DFT results

We ran DFT (r2SCAN) on a Se-for-As substitution (Se_As) (site 5 of 6) in ordered In₀.₈₇₅Ga₀.₁₂₅As [Pmm2] (1 of 16 replaced) and found that its lattice constant a is 4.329 Å, its lattice constant b is 8.570 Å, its lattice constant c is 12.12 Å, its mean distance from the doped site to its 4 nearest neighbours is 2.697 Å and its change in volume per atom is 1.261 %.

We ran DFT (r2SCAN) on a Cl-for-Se substitution (Cl_Se) in KMo₃Se₃ [P6₃/m] (1 of 12 replaced) and found that its lattice constant a is 9.171 Å, its lattice constant c is 4.487 Å, its mean distance from the doped site to its 4 nearest neighbours is 2.668 Å and its change in volume per atom is -0.196 %.

We ran PBE+D3(BJ) on a Ga-for-Sn substitution (Ga_Sn) in 2H-tin(IV) sulfide (11.1% Ga-doped, under +1.6% (0001) epitaxial strain) and found that its lattice constant a is 3.728 Å, its lattice constant c is 5.497 Å, its mean distance from the doped site to its 6 nearest neighbours is 2.519 Å and its change in volume per atom is -3.816 %.

We ran DFT (PBEsol) on a N-for-C substitution (N_C) in CSi₃ [P3m1] (1 of 9 replaced) and found that its lattice constant a is 3.377 Å, its lattice constant c is 5.880 Å, its mean distance from the doped site to its 4 nearest neighbours is 2.013 Å and its change in volume per atom is 0.107 %.

We ran rev-vdW-DF2 on ordered Sn₀.₅Ge₀.₅S₀.₅Se₀.₅ [P2₁/m] and found that its lattice constant a is 4.303 Å, its lattice constant b is 3.981 Å, its lattice constant c is 11.30 Å, its density is 5.190 g/cm³, its mean distance to the nearest neighbour is 2.561 Å and its β of the conventional cell is 91.21 °.

When Se₄SnTi [Imma] is calculated with DFT (PBEsol), the lattice constant a is 7.015 Å, the lattice constant b is 7.702 Å, the lattice constant c is 10.74 Å, the density is 5.521 g/cm³, the mean distance to the nearest neighbour is 2.584 Å and the shortest distance between two atoms is 2.547 Å.

We ran DFT (PBE) on ordered In₀.₅Ga₀.₅P₀.₅As₀.₅ [P3m1] and found that its lattice constant a is 4.123 Å and its lattice constant c is 20.49 Å.

We ran DFT (PBE) on In substituting for Ni (site 1 of 2) in FeNi5Ga2N2 [I4/mmm] (20% In) and found that its lattice constant a is 5.876 Å, its lattice constant c is 7.438 Å, its mean distance from the doped site to its 2 nearest neighbours is 2.590 Å and its change in volume per atom is 14.16 %.

When Hf substituting for Ti in TiCuSb [P63/mmc] (1 in 12) is calculated with DFT (PBE), the lattice constant a is 4.534 Å, the lattice constant c is 5.807 Å, the mean distance from the doped site to its 14 nearest neighbours is 3.003 Å and the change in volume per atom is 0.845 %.

When tantalum(V) oxide [Cm] is calculated with DFT (r2SCAN), the lattice constant a is 12.67 Å, the lattice constant b is 7.004 Å and the lattice constant c is 7.167 Å.

When Si substituting for Al (site 1 of 2) in YScAl2N4 [P2/m] (1 in 8) is calculated with DFT-LDA, the lattice constant a is 5.300 Å, the lattice constant b is 3.074 Å, the lattice constant c is 5.319 Å, the mean distance from the doped site to its 6 nearest neighbours is 2.047 Å and the change in volume per atom is -1.065 %.

When BLaNNi [P4/nmm] is calculated with DFT (PBEsol), the lattice constant a is 3.705 Å and the lattice constant c is 7.369 Å. Experiment gives it a = 3.727 Å (tetragonal).

When a Co-for-Fe substitution (Co_Fe) in L12 FeNi₃ [Pm-3m] (1 of 8 replaced) is calculated with DFT (PBE), the lattice constant a is 3.542 Å, the mean distance from the doped site to its 12 nearest neighbours is 2.497 Å and the change in volume per atom is -0.222 %.

We ran DFT (r2SCAN) on an O-for-N substitution (O_N) (site 2 of 6) in HfN₆Ti₄V [P3m1] (O doping level: 4.17%) and found that its lattice constant a is 3.028 Å, its lattice constant c is 14.75 Å and its change in volume per atom is 0.319 %.

When ordered Sn₀.₂₅Si₀.₂₅Ge₀.₅ [Pm] is calculated with DFT (PBE), the lattice constant a is 7.241 Å, the lattice constant b is 4.173 Å, the lattice constant c is 10.24 Å and the β of the conventional cell is 90.07 °.

We ran DFT (r2SCAN) on CNNb₂ [R-3m] and found that its lattice constant a is 3.149 Å and its lattice constant c is 15.47 Å.

We ran PBE+D3(BJ) on a substitutional As dopant (As_Te) (site 2 of 2) in tellurium [C2] (+1.5% (11-20) epitaxial strain, dopant fraction 1/24) and found that its lattice constant a is 7.569 Å, its lattice constant b is 4.244 Å, its lattice constant c is 6.050 Å, its mean distance from the doped site to its 2 nearest neighbours is 2.784 Å and its change in volume per atom is -0.747 %.

We ran DFT (PBEsol) on a Zn-for-Ga substitution (Zn_Ga) (5-fold site) in Ga₃PtY [I-4m2] (1 of 15 replaced) and found that its lattice constant a is 4.054 Å, its lattice constant c is 10.81 Å, its mean distance from the doped site to its 5 nearest neighbours is 2.480 Å and its change in volume per atom is -0.112 %.

When Cl substituting for Se (next to 3 Mo) in WMoSe4 [P-6m2] (under -1.6% of biaxial strain in the (0001) plane, 1 in 16) is calculated with PBE+D3(BJ), the lattice constant a is 3.227 Å, the lattice constant c is 12.80 Å, the mean distance from the doped site to its 3 nearest neighbours is 2.486 Å and the change in volume per atom is -0.270 %.

We ran DFT (PBEsol) on Sr substituting for K in perovskite KNiF3 [Pm-3m] (1 in 6) and found that its lattice constant a is 4.001 Å, its mean distance from the doped site to its 12 nearest neighbours is 2.727 Å and its change in volume per atom is 1.904 %.

We ran DFT (r2SCAN) on Ge₂N₄Si [I-42d] and found that its lattice constant a is 6.728 Å and its lattice constant c is 6.609 Å.

We ran DFT (PBE) on InGaNAs [P3m1] and found that its lattice constant a is 3.703 Å, its lattice constant c is 6.638 Å, its density is 5.761 g/cm³, its mean distance to the nearest neighbour is 2.279 Å and its shortest distance between two atoms is 2.188 Å.

We ran rev-vdW-DF2 on PbFCl-type FIPb and found that its lattice constant a is 4.220 Å, its lattice constant c is 8.943 Å, its density is 7.363 g/cm³, its mean distance to the nearest neighbour is 2.834 Å and its mean spacing of the layers is 8.943 Å. Experiment gives it a = 4.237, c = 8.8 Å (single crystal, single-crystal diffraction).

We ran DFT (PBE) on rhombohedral barium titanium oxide (-1.6% biaxial strain in the (0001) plane) and found that its lattice constant a is 5.647 Å and its lattice constant c is 7.132 Å. In experiments on unstrained BaTiO3 (rhombohedral, R3m), a = 5.656, c = 6.951 Å (hexagonal axes).